DFT results

SrCuSeF (P4/nmm, No. 129), (100) facet, t_film = 4.0 Å | DFT-HSE06 | calculated band gap: 1.87 eV; vs experimental value: SrCuSeF (P4/nmm): band gap 2.8 eV (film, UV-vis-NIR optical transmission)
AlB2 (P-3m1), Re substituting for Al, 1 in 18 | SevenNet-l3i5 (machine-learned potential) | substitution energy E_sub: 0.35 eV
Ba2AuN2 (P-1), neutral Ba vacancy, 30-atom cell | AM05 | density of states N(E) averaged over approximately EF ± 0.4 eV: 0.566 states/eV per atom
Ga6Se5S (Cm, No. 8), 2D slab, 1-layer-thick film | DFT (LDA) (remark: doubtful: it includes the strain energy of another functional's geometry) | E_f: -0.55 eV/atom